crystal & space group & system & method & remark & volume [Å³ per atom] & expt. \\
\hline
orthorhombic YAuZn & Pnma & - & GGA-PBEsol & - & 19.7 & - \\
tetragonal Ca$_{3}$YPt$_{4}$ & I4/mmm & -0.75% uniaxial strain along [001] & PET-OMAD-S (machine-learned potential) & - & 20.2 & - \\
orthorhombic VW$_{3}$Se$_{8}$ & Imm2 & - & rev-vdW-DF2 & - & 20.4 & - \\
Sn7Ge4Pb & P3m1 & - & GFN1-xTB (tight binding) & - & 30.8 & - \\
Y2PdSi & P21/m & - & r²SCAN & - & 22.7 & - \\
triclinic Y$_{2}$Ag$_{2}$MgGa$_{2}$ & P-1 & P-1 order & GGA-PBEsol & - & 20.4 & - \\
orthorhombic CH$_{2}$ClI & Pna2$_{1}$ & at 4 GPa & r2SCAN+D3(BJ) & - & 15.6 & CH2ClI (Pna21) at ambient pressure: volume 20.71 Å³/atom (180 K, diffraction) \\
Rb3CrTe4 & I-43m & -1% biaxial strain in the (001) plane & MACE-MPA-0 (machine-learned potential) & - & 43.3 & - \\
monoclinic Ge$_{4}$Sn$_{4}$S$_{2}$Te$_{5}$Se & P2/m & - & PET-OMAD-S (machine-learned potential) & - & 25.8 & - \\
cubic Mn$_{2}$CoGe & F-43m & at 12 GPa & r²SCAN & doubtful & 11.3 & - \\
orthorhombic Ni$_{2}$Ru$_{7}$ & Immm & - & r²SCAN & - & 13.0 & - \\
cubic PdAgZnCd & F-43m & - & optB88-vdW & - & 17.2 & - \\
tetragonal LaCrCl$_{2}$F$_{4}$ & I4/mmm & spins ferromagnetic & GGA-PBEsol & - & 22.4 & - \\
trigonal Y$_{3}$Zn$_{2}$Ga & P-3m1 & +0.8% biaxial strain in the (0001) plane & SevenNet-0 (machine-learned potential) & - & 23.1 & - \\
monoclinic Te$_{2}$PtS$_{6}$ & C2/m & - & PET-MAD-S 1.6+D3(BJ) (machine-learned potential) & - & 23.2 & - \\
orthorhombic MnFe$_{5}$Pd$_{2}$ & Pmmm & -2% biaxial strain in the (001) plane & r²SCAN & - & 13.2 & - \\
tetragonal Mg$_{3}$Ag$_{2}$P$_{2}$S & P4/mmm & at 4 GPa & PET-OMAD-S (machine-learned potential) & - & 16.8 & - \\
rhombohedral ordered Cd$_{0.4}$Hg$_{0.6}$S & R3m & - & GGA-PBEsol & - & 25.2 & - \\
trigonal SnGe$_{8}$Si$_{3}$ & P3m1 & - & GFN1-xTB (tight binding) & - & 24.4 & - \\
monoclinic Sr$_{2}$WTiO$_{6}$ & C2/m & -2.4% uniaxial strain along [100] & HISS & - & 11.9 & - \\
tetragonal AgAl$_{2}$S$_{4}$ & P-42m & - & r2SCAN+D4 & - & 21.7 & - \\
TiFe2Si & Fm-3m & - & HSE & - & 11.1 & - \\
fluorite-type SiO$_{2}$ & - & - & HSE & - & 7.6 & SiO2 (P3221): volume 13.03 Å³/atom (diffraction) \\
trigonal ordered HfSe$_{1.75}$Te$_{0.25}$ & P3m1 & -1.5% biaxial strain in the (0001) plane & r2SCAN+D3(BJ) & - & 25.3 & - \\
orthorhombic MoAg$_{2}$ & Cmcm & - & PET-OMat-S (machine-learned potential) & - & 17.0 & - \\
monoclinic ordered Mg$_{0.25}$Hg$_{0.75}$S & C2/m & - & GGA-PBEsol & - & 20.8 & - \\
monoclinic BaCF & C2/m & - & PET-MAD-S 1.6 (machine-learned potential) & - & 21.5 & - \\
monoclinic C$_{4}$MnNS$_{5}$ & C2/c & - & rVV10 & - & 22.0 & - \\
trigonal Co$_{2}$AlSn$_{2}$ & P-3m1 & -1% biaxial strain in the (10-10) plane & GGA-PBEsol & - & 15.5 & - \\
monoclinic BaZrHf$_{2}$O$_{7}$ & C2 & - & SCAN+rVV10 & - & 13.1 & - \\
monoclinic CuTi$_{2}$Te$_{4}$ & C2/m & - & HSEsol+SOC & - & 23.1 & - \\
rhombohedral CdHfO$_{3}$ & R32 & R3 order with 12% unlike pairs & HSE & - & 13.8 & - \\